DFT results

PBEsol gives KLaTi<sub>2</sub>O<sub>6</sub> (I-42m) a volume of 11.7 Å³ per atom.
LDA predicts that CuAu-I-type Ga<sub>2</sub>SbAs has a volume of 24.9 Å³ per atom.
MACE-MPA-0+D3(BJ) (machine-learned potential) gives bismoclite (bismuth oxychloride) a volume of 18.6 Å³ per atom. In the lab, BiOCl (P4/nmm) shows a volume of 18.52 Å³/atom (diffraction).
PBEsol gives HfZrAs<sub>4</sub> (Pmn2<sub>1</sub>) a volume of 18.5 Å³ per atom.